Formula, Symmetry, Case, Theory, Remark, Result, measured
HgCd4Te5, R3m, -, r2SCAN+rVV10, -, magnetic moment 0.00 μB per atom, -
Hg3Cd8TcTe12, P1, -, r2SCAN+rVV10, -, volume 34.5 Å³ per atom, -
Heusler Cu2HfAl, -, (110) facet, DFT-r2SCAN, on (110), barrier to splitting gaseous N2 in r2SCAN 0.00 eV, -
BiPdS, P213, (210) surface, DFT-r2SCAN, -, surface energy 0.70 J/m², -
BaSiTeO6, P312, neutral O vacancy, DFT-r2SCAN, -, change of the net moment by a vacancy 0.00 μB, -
Sc2Zr3Ge4, P41212, -, DFT-r2SCAN, -, formation energy -0.90 eV per atom, -
InAlP2, P-4m2, -, DFT-r2SCAN, -, bulk modulus 79 GPa, -
Sn2GeSi, I-42d, Cr on Sn's site, "the study of a defect (r2SCAN, against HSE06's band edges)", -, "defect's formation energy in mid-gap, under the growth that favours it 2.37 eV", -
Hf5ZrN4, C2/m, -, DFT-r2SCAN, -, volume 14.0 Å³ per atom, -
ScMnAl4, I4/mmm, -, DFT-r2SCAN, the magnetic order is undecided, largest atomic moment 3.12 μB; magnetisation 0.37 T; size of the spin polarisation at Fermi level 18 %; lead of parallel spins over the best other order 2 meV per magnetic atom, -
Ti2VO5, Cc, -, r2SCANh, -, formation energy -3.18 eV per atom, -
Cd2SiS4, I-42m, -, DFT-HSE06, -, formation energy -0.77 eV per atom, -
Ca6GeO8, Fm-3m, -, "r2SCAN, Reuss's bound at 300 K", -, Reuss bulk modulus at 300 K by r2SCAN 110.3 GPa, -
LaMg5Ga2, Immm, -, r2SCAN+rVV10, -, volume 22.9 Å³ per atom, -
Co2As2O5, P-1, -, r2SCAN+U, -, volume 13.5 Å³ per atom, -
Fe3Ga2, R-3m, -, DFT-r2SCAN, -, density 7.44 g/cm³; energy above competing phases 64 meV/atom; cohesive energy 3.99 eV/atom; states at Fermi level 0.48 per eV per atom, -
HfAl8C7, R-3m, -, DFT-HSE06, -, computed band gap 0.55 eV, -
Sc4GeN3, P63/mmc, (21-30) surface, DFT-r2SCAN, "on (21−30), with the saddle 0.18 eV below the gas", barrier to splitting gaseous H2 in r2SCAN 0 eV, -
Bi2(TeO3)3, P21/c, -, HSEsol, -, volume 16.6 Å³ per atom, -
Tb2Sn2O7, Fd-3m, -, DFT-r2SCAN, -, density 7.84 g/cm³; energy above competing phases -80 meV/atom, -
La17Sc6SbO36, P1, (101) surface, DFT-r2SCAN, may be polar, surface energy 1.04 J/m², -
Y2MgNi2, Cmmm, -, DFT-r2SCAN, -, magnetic moment 0.00 μB per atom, -
ThFeC, P42/mmc, -, DFT-r2SCAN, -, shear modulus 58 GPa; Young's modulus 152 GPa, -
AcMg6Au4, P-6m2, -, DFT-r2SCAN, -, density 8.24 g/cm³; energy above competing phases 3 meV/atom; cohesive energy 3.11 eV/atom; states at Fermi level 0.47 per eV per atom, -
CaFe5As3, P21/m, -, DFT-r2SCAN, -, volume 15.2 Å³ per atom, "volume = 14.78 Å³/atom (293 K, diffraction)"
CrSO4·3H2O, Cc, -, r2SCAN+U, -, magnetic moment 0.00 μB per atom, -
BaTa6O16, Amm2, Mn on Ta's site, "the study of a defect (r2SCAN, against HSE06's band edges)", -, "defect's formation energy in mid-gap, under the growth that favours it 0.50 eV", -
Ba3Te2O9, P63/mmc, -, DFT-r2SCAN, -, formation energy -2.18 eV per atom, -
HfZr3N4, R-3m, dilute Ta solute, DFT-r2SCAN, -, heat of solution of Ta -1.00 eV; heat of solution of Ta at saturation 0.53 eV; change of volume by one atom of Ta -2.3 Å³, -
beta-Sr2SiO4, P21/c, (010) facet, DFT-r2SCAN, -, surface energy 0.95 J/m², -
SrMgSn, Pnma, -, DFT-r2SCAN, -, density 4.31 g/cm³; energy above competing phases -76 meV/atom; cohesive energy 2.92 eV/atom; states at Fermi level 0.02 per eV per atom, -
BaV3O8, P21/m, -, DFT-HSE06, -, magnetic moment 0.00 μB per atom, -